Computed values

Calculations on V7RhBa24O40 in I-4m2, tetragonal with r2SCAN+U yield an average volume per atom of 17.5 Å3/atom.

Calculations on Ho2O2Se in P-3m1, trigonal with optB86b-vdW yield an average volume per atom of 16.9 Å3/atom. In the lab, Ho2O2Se (P-3m1) shows a volume of 16.98 Å³/atom (diffraction).

With DFT (r2SCAN), we obtain for Nb2Ba4O9 in P-62m, hexagonal an average volume per atom of 17.3 Å3/atom.

Calculations on CoTeO3 in Pnma with r2SCAN+U+rVV10 yield an average volume per atom of 12.0 Å3/atom.

Calculations on BiSr3P in P21/c, monoclinic with r2SCAN+rVV10 yield an average volume per atom of 34.8 Å3/atom.

Calculations on CuNd2CsS4 in Cmcm, orthorhombic with hybrid DFT (HSE06) yield an average volume per atom of 26.2 Å3/atom.

Calculations on CuTi5 in Cmmm, orthorhombic with DFT (r2SCAN) yield an average volume per atom of 16.3 Å3/atom.

With hybrid DFT (HSE06), we obtain for Cd2GeSe4 in I-42m, tetragonal an average volume per atom of 29.0 Å3/atom.

With r2SCAN+rVV10, we obtain for TaPrO4 in P21/c, monoclinic an average volume per atom of 13.3 Å3/atom.

With hybrid DFT (HSE06), we obtain for Ti3Ba3O8 in Cmcm, orthorhombic an average volume per atom of 14.4 Å3/atom.

Calculations on KTP-type KCrPO4F with r2SCAN+U yield an average volume per atom of 13.3 Å3/atom. When KCrPO4F (Pna21) is measured, the volume is 13.37 Å³/atom (diffraction).

Calculations on Pt3Ni2 in P-1, triclinic (ISPIN = 1) with DFT (r2SCAN) yield an average volume per atom of 13.5 Å3/atom.

With hybrid DFT (HSE06), we obtain for ZnBa2O3 in C2/c, monoclinic an average volume per atom of 17.4 Å3/atom. Experiment gives ZnBa2O3 (C2/c) a volume of 17.36 Å³/atom (diffraction).

Calculations on Zn31PbO16S16 in C2, monoclinic with r2SCANh yield an average volume per atom of 15.4 Å3/atom.

With r2SCAN+U, we obtain for W8Al7MnO32 in Cm, monoclinic an average volume per atom of 10.0 Å3/atom.

Calculations on SiAs4Se8 in C2 with HSE06+D3 yield an average volume per atom of 26.1 Å3/atom.

Calculations on Co4MgB4 in P42/nmc, tetragonal with DFT (r2SCAN) yield an average volume per atom of 9.0 Å3/atom.

Calculations on SbAsS3 in Pnma, orthorhombic with r2SCAN+D4 yield an average volume per atom of 23.9 Å3/atom.

Calculations on BaPbTi2O6 in Amm2 with DFT (r2SCAN) yield an average volume per atom of 13.0 Å3/atom.

Calculations on alpha-VSr2O4 in I4/mmm, tetragonal with r2SCAN+U yield an average volume per atom of 13.3 Å3/atom. When VSr2O4 (I4/mmm) is measured, the volume is 13.22 Å³/atom (diffraction).

With r2SCAN+rVV10, we obtain for CuGeAsTe in R3m, rhombohedral an average volume per atom of 24.2 Å3/atom.

Calculations on Y3NTe3 in P21/c with hybrid DFT (HSE06) yield an average volume per atom of 28.3 Å3/atom.

With DFT (r2SCAN), we obtain for Hf32BC16N15 in R-3m, rhombohedral (ISPIN = 1) an average volume per atom of 12.1 Å3/atom.

With r2SCAN+rVV10, we obtain for Al3GaN4 in Pm, monoclinic an average volume per atom of 10.6 Å3/atom.